Benchmark for NaSe2 (I-42d)

### Lattice constant a
| source | value | notes |
|---|---|---|
| DFT-r2SCAN | 10.27 Å | calculated |
| experiment | 10.193 Å | diffraction |

### Volume
| source | value | notes |
|---|---|---|
| r2SCAN+rVV10 | 25.77 Å³/atom | calculated |
| experiment | 26.44 Å³/atom | diffraction |

### Lattice constant c
| source | value | notes |
|---|---|---|
| DFT-r2SCAN | 12.11 Å | calculated |
| experiment | 12.218 Å | diffraction |